Computed values

With r2SCAN+U, we obtain for Ag1 Fe4 K1 O8 (R3m) an E<sub>f</sub> of -1.3 eV per atom.

Calculations on Cr2 F12 Rb4 Sc1 (Imma) with r2SCAN+U yield an E<sub>f</sub> of -3.3 eV per atom.

With r²SCAN, we obtain for Mg2PN3 (Cmc21) an E<sub>f</sub> of -1.1 eV per atom.

Calculations on Fe1 Mn2 O6 Ru1 (R3) with r2SCAN+U yield an E<sub>f</sub> of -1.7 eV per atom.

With r²SCAN, we obtain for B3 S6 Sb1 (R3) an E<sub>f</sub> of -0.4 eV per atom.

Calculations on Al1 Zr1 (P-6m2) with r²SCAN yield an E<sub>f</sub> of -0.5 eV per atom. Experiment gives Al1 Zr1 (Cmcm) a formation enthalpy of -106 kJ/mol, or -0.5493 eV/atom (Knudsen effusion).

With r²SCAN, we obtain for B6 Li1 Y2 (P2/m) an E<sub>f</sub> of -0.5 eV per atom.

Calculations on Li4RhO4 (P42/mnm) with r²SCAN yield an E<sub>f</sub> of -1.6 eV per atom.